Calculated properties

compound & symmetry & case & functional & remark & result & observed \\
\hline
monoclinic ordered Hf$_{0.75}$Ti$_{0.25}$Se$_{2}$ & C2/m & - & PET-MAD-S 1.6+D3(BJ) (machine-learned potential) & - & modulus of rigidity (Hill average) 23.93 GPa; E$_{VRH}$ 58.64 GPa & - \\
PbS & P63mc & (11-20) surface, 8.2 Å film & HSE06@PBE & - & EA 3.33 eV & PbS (Fm-3m): electron affinity = 4.6 eV (300 K) \\
Co5Pt & P2/m & - & MEAM (force field) & - & lowest optical phonon frequency at Γ (imaginary shown as negative) 103.2 cm⁻¹ & - \\
NiAs-type PtSb(11$\bar{2}$0) slab & P6$_{3}$/mmc & 8.5 Å film & DFT (PBE) & - & nearest-neighbor distance averaged over all atoms 2.691 Å; film thickness (nucleus to nucleus) 6.397 Å; shortest interatomic distance d$_{min}$ 2.644 Å & - \\
tetragonal titanium nickel tin (TiNiSn) & I$\bar{4}$m2 & Au$_{\mathrm{Ni}}$ center, under +0.75% of biaxial strain in the (001) plane, 1 in 8 & DFT (PBE) & - & substitutional energy 0.80 eV & - \\
rhombohedral GeBiSbTe4 & R3m, No. 160 & - & optB88-vdW & doubtful: it includes the strain energy of another functional's geometry & ΔH$_{f}$ -0.15 eV atom⁻¹ & - \\
CdZn3S3Te & P3m1 & Se substituting for Te, 1 in 4 & SevenNet-l3i5 (machine-learned potential) & - & substitutional energy -0.72 eV & - \\
CdZn3S3Se & Cm & under +1.6% of biaxial strain in the (001) plane (on the ordered crystal's own axes) & r2SCAN meta-GGA & - & calculated widest DOS gap near the Fermi level E$_{F}$ 1.972 eV; calculated highest occupied to lowest unoccupied eigenvalue gap 1.972 eV & - \\
B2 TiOs & Pm-3m & neutral Ti vacancy, 32-atom cell & TPSS & - & density of states within about 0.4 eV of the Fermi energy 0.378 states/eV per atom & - \\
orthorhombic Mg$_{2}$ZnO$_{3}$(001) slab & Immm & 13.6 Å film & PW91 & - & calculated band gap 1.48 eV & - \\
hexagonal In$_{2}$Ga$_{3}$BN$_{6}$ & P$\bar{6}$ & - & rev-vdW-DF2 & - & D$_{calc}$ 4.689 g/cc; nearest-neighbor distance averaged over all atoms 1.758 Å; unit cell dimension a 5.562 Å; c-axis length 7.054 Å; average distance between B and its 3 nearest neighbours 1.517 Å; average distance between Ga and its 3 nearest neighbours 1.842 Å & - \\
triclinic La$_{4}$Sc$_{3}$InO$_{12}$ & P$\bar{1}$ & - & DFT (PBE) & doubtful: it includes the strain energy of another functional's geometry & excess enthalpy over a mechanical mixture of Pnma LaInO$_{3}$ and Pnma LaScO$_{3}$ 1.014 meV atom⁻¹ & - \\
monoclinic ordered In$_{0.5}$Ga$_{0.5}$Sb(010) slab & Cm & 11.4 Å film & PBE+D4 & doubtful: it includes the strain energy of another functional's geometry & E$_{surf}$ 0.58 J/m^2 & - \\
trigonal ZrSn$_{2}$S$_{5}$Se & P3m1 & P$_{\mathrm{Se}}$ center, 1 in 4 & r²SCAN+D3(BJ) & doubtful: the moment doesn't fit the electron count, so bands are partly filled on this k-mesh & net spin magnetization integrated over the cell 0.778 μB; max. atomic spin moment m$_{s}$ 0.243 μB & - \\
tetragonal tungsten trisulfide (WS$_{3}$) & P4/ncc & two-dimensional (2D) nanosheet, 2 layers & DFT-LDA & - & EA 4.88 eV & - \\
orthorhombic TiVO$_{4}$ & Cmmm & - & DFT (PBE) & - & density of states within about 0.2 eV of the Fermi energy 0.467 states/eV per atom; spin polarization near E$_{F}$ 99.74 %; max. atomic spin moment m$_{s}$ 0.914 μB & - \\
monoclinic BiSbSeTe$_{2}$ & P2$_{1}$/m & two-dimensional (2D) nanosheet, 1 layer & HSE06@PBE & - & ionization potential 5.47 eV & - \\
o-hafnium oxide & Pca2$_{1}$ & - & vdW-DF-cx & - & calculated band gap 4.33 eV & HfO2 (phase not stated): band gap = 6.0 eV \\
zinc-blende cadmium telluride(110) slab & F$\bar{4}$3m & 9.4 Å film & DFT (PBE) & - & EA 3.92 eV & CdTe (F-43m): electron affinity = 4.28 eV \\
PbBi & - & (110)-oriented film, about 12 Å thick ({100} on the underlying cubic axes), with In for the outermost Pb & DFT (PBE) & - & calculated band gap 0.00 eV & - \\
trigonal SrAl$_{2}$Si$_{2}$ & P$\bar{3}$m1 & - & DFT (PBE) & doubtful: it includes the strain energy of another functional's geometry & ΔH$_{f}$ -0.34 eV atom⁻¹ & - \\
trigonal Sc$_{3}$C$_{2}$F(11$\bar{2}$0) slab & P$\bar{3}$m1 & 6.6 Å film & vdW-DF2 & doubtful: it includes the strain energy of another functional's geometry & E$_{surf}$ 2.01 J/m^2 & - \\
orthorhombic ordered Sn$_{0.5}$Ge$_{0.5}$O$_{2}$ & Pmn2$_{1}$ & - & DFT (PBE) & - & ΔH$_{f}$ -1.44 eV atom⁻¹ & - \\
hexagonal HfMoN$_{2}$ & P$\bar{6}$m2 & - & SevenNet-l3i5 (machine-learned potential) & - & average volume per atom 11.2 A^3/atom & - \\